| Crystal | Symmetry | Case | Theory | Calculated smallest direct gap [eV] | experiment |
|---|---|---|---|---|---|
| Ge2S5Sb2 | P-3m1 | 2D form, 2-layer | HSE06@PBE | 0.768 | - |
| beta-AlGaO3 | C2/m | (100) surface, 5.9 Å film | PBE | 2.947 | AlGaO3 (alloy, R-3c): band gap = 6.45 eV (film, XPS energy-loss onset) |
| Bi2GeTe4 | R-3m | 2D form, 1 layer thick | HSE06 | 1.473 | bulk Bi2GeTe4 (R-3m): band gap = 0.18 eV |
| orthorhombic LISe | - | - | HSE06@PBE | 2.510 | band gap = 2.86 eV |